Within GW (G0W0@HSE06), ClIn (Pnma, #62) (start: HSE06) is found to have a calculated Eg of 2.46 eV.
RbMn2PTe (I4mm) was studied in PBEsol, where its net spin moment equals 0.00 μB per atom.
FeVO4 (I41md) was studied in r2SCAN+U, where its heat of formation equals -1.98 eV atom⁻¹. When FeVO4 (P-1) is measured, the formation enthalpy is -277.72 kcal/mol (298 K).
Within r2SCAN+rVV10, BrHOSr (P213, #198) is found to have a D_calc of 4.03 g/cm^3 and a crystal binding energy relative to isolated atoms of 4.38 eV atom⁻¹.
Within PBE, Ca2TaN3 (Cmc21) is found to have a net spin moment of 0.00 μB per atom.
Within r²SCAN, NbB2 (R-3m) is found to have a heat of formation of -0.68 eV atom⁻¹. In the lab, NbB2 (P6/mmm) shows a formation enthalpy of -59 kcal/mol (298 K).
Within r²SCAN, O3TlV (Pbcm, #57) is found to have a volume of 16.7 Å³/atom.
GeVO4 (I41md) was studied in r2SCAN+U, where its D_calc equals 5.43 g/cm^3 and its formation energy with respect to competing phases equals -4 meV atom⁻¹.
Sb2Te3 (C2/c) was studied in r2SCAN+D4, where its calculated Eg equals 0.00 eV. Experimentally, Sb2Te3 (R-3m) has a band gap of 0.3 eV (300 K).
Within r²SCAN, RuP4 (C2/c) is found to have a heat of formation of -0.49 eV atom⁻¹.
C4N4Na6 (C2/m, #12) was studied in HSE06, where its calculated Eg equals 4.59 eV.
K3BeF5 (P-43m) was studied in HSE06, where its volume equals 17.3 Å³/atom. When K3BeF5 (P4/ncc) is measured, the volume is 15.38 Å³/atom (diffraction).
Within r2SCAN+U, CuF5Ni (C2, #5) is found to have a largest atom-resolved magnetic moment of 1.63 Bohr magnetons, a saturation magnetization of 0.00 T and an energy by which FM order is favored over the best competing order of -99.3 meV per magnetic atom.
Within the RPA on formation and cohesion (on PBEsol's orbitals), CaF6LiSc (P-31c, #163) is found to have a RPA formation energy of -3.88 eV atom⁻¹ and a cohesive energy in the random-phase approximation of 5.01 eV atom⁻¹.
Within r2SCAN+rVV10, glaserite-type K3O8ScV2 is found to have a modulus of rigidity of 36 GPa and an E of 90 GPa.
InKTe2 (I-42d, #122) was studied in r2SCAN+rVV10, where its volume equals 38.9 Å³/atom. In the lab, InKTe2 (I4/mcm) shows a volume of 33.53 Å³/atom (diffraction).
Within r²SCAN, AlBe2F7 (C2/m, #12) is found to have a D_calc of 2.14 g/cm^3, a formation energy with respect to competing phases of 33 meV atom⁻¹ and a crystal binding energy relative to isolated atoms of 5.35 eV atom⁻¹.
Within PBE, AgBrCr2Se3 (R-3m, #166) is found to have a D_calc of 5.47 g/cm^3, a formation energy with respect to competing phases of 59 meV atom⁻¹, a crystal binding energy relative to isolated atoms of 3.30 eV atom⁻¹ and a density of states at the Fermi energy of 0.06 per eV per atom.
Within PBE, ordered Cs0.5Li0.5Au (I-4m2, #119) is found to have a calculated Eg of 0.00 eV.
AsBiORa4 (I4mm, #107) was studied in r²SCAN, where its volume equals 39.1 Å³/atom.
RuZn2Zr6 (P-62m, #189) was studied in r²SCAN, where its volume equals 20.2 Å³/atom.
Within r2SCAN+rVV10, CrCuSe2 (P-3m1, #164) is found to have a largest atom-resolved magnetic moment of 3.00 Bohr magnetons, a saturation magnetization of 0.51 T, an abs((N_↑ − N_↓)/(N_↑ + N_↓)) at EF of 98 % and an energy by which FM order is favored over the best competing order of 6 meV per magnetic atom.
Within r2SCAN+rVV10, LaSi2Te6Y (R3, #146) is found to have a heat of formation of -0.91 eV atom⁻¹.
Within rev-vdW-DF2, Ba2N (R-3m) is found to have a heat of formation of -0.57 eV atom⁻¹.